Crystal & Symmetry & System & Functional & Remark & Result & observed \\
\hline
Ce2 O2 S1 & No. 164 & constrained to the Sm₂O₂S lattice & MACE-MPA-0 (machine-learned potential) & - & lowest q = 0 optical phonon frequency ν_opt (minus sign if imaginary) 103.2 cm⁻¹ & - \\
rutile-type IrO₂ & - & ε_[100] = +2%, uniaxial & r²SCAN+SOC & - & atomic volume 10.7 A^3/atom & unstrained IrO2 (P42/mnm): volume 10.68 Å³/atom (diffraction) \\
Pb3 S1 Te3 Zn1 & No. 160 & - & DFT-PBEsol & - & GH 13.09 GPa; Young's modulus (Voigt–Reuss–Hill average) 36.23 GPa; C11 66.11 GPa; C12 47.87 GPa; C13 41.48 GPa; C33 74.20 GPa & - \\
Al3 Cu1 Fe2 & No. 123 & - & hybrid DFT (HSE06) & doubtful: a missing or small moment may come from starting with too little spin, or none & net magnetization 0.00 μB per atom & - \\
Br2 Ca1 & No. 166 & - & rev-vdW-DF2 & without LO-TO splitting & highest optical phonon frequency at Γ 215 cm⁻¹ & - \\
Au2 Cd1 Se3 Si1 Te1 & No. 8 & - & TASK & doubtful & harmonic average of the effective mass of holes over crystal directions 0.540 m₀ & - \\
Ni1 Rh1 Si4 & No. 166 & - & hybrid DFT (HSE06) & - & lowest q = 0 optical phonon frequency ν_opt (minus sign if imaginary) 85.06 cm⁻¹ & - \\
InGa4Al3As8 & R3m & - & DFT-PBEsol & - & harmonic average of the effective mass of holes over crystal directions 0.145 m₀; GH 38.77 GPa; Young's modulus (Voigt–Reuss–Hill average) 97.74 GPa; C11 126.4 GPa; C12 41.91 GPa & - \\
Cu1 Ni2 Pd1 Sc4 & No. 166 & (10-10) in-plane biaxial strain of +1%, no out-of-plane cell relaxation & DFT-PBEsol & - & near-Fermi-level density of states (DOS, window half-width ≈ 0.2 eV) 0.668 states/eV per atom; E(ε) − E(0) 2.620 meV per atom; mean in-plane stress (negative in compression) 2.495 GPa & - \\
Ca1 Cl2 N2 & No. 12 & +1.6% (001) biaxial strain & evGW@r²SCAN & - & calculated band gap 10.92 eV & - \\
LaTiIr2Ga & I-4m2 & - & PET-MAD-S 1.6 (machine-learned potential) & - & formation energy -0.86 eV atom⁻¹ & - \\
open-framework Si (Si24) & - & - & DFT (r2SCAN) & - & atomic volume 21.7 A^3/atom & Si (Fd-3m): volume 20.02 Å³/atom (298 K, diffraction) \\
ordered Al₁.₅Ga₀.₅NAs & No. 35 & - & HISS & - & calculated band gap 0.00 eV & - \\
beta-NaN₃ & - & - & HSE06+BSE & - & binding energy Eb of the lowest-energy direct exciton 4.024 eV & - \\
MgCdHg2S4 & P3m1 & - & PET-OMAD-S+D3(BJ) (machine-learned potential) & - & GH 12.41 GPa; Young's modulus (Voigt–Reuss–Hill average) 34.89 GPa; C11 80.33 GPa; C12 57.94 GPa; C13 47.83 GPa; C33 91.11 GPa & - \\
Ba1 Cd1 Mo1 O6 Sr1 & No. 216 & - & vdW-DF-C09 & without LO-TO splitting & highest optical phonon frequency at Γ 838 cm⁻¹ & - \\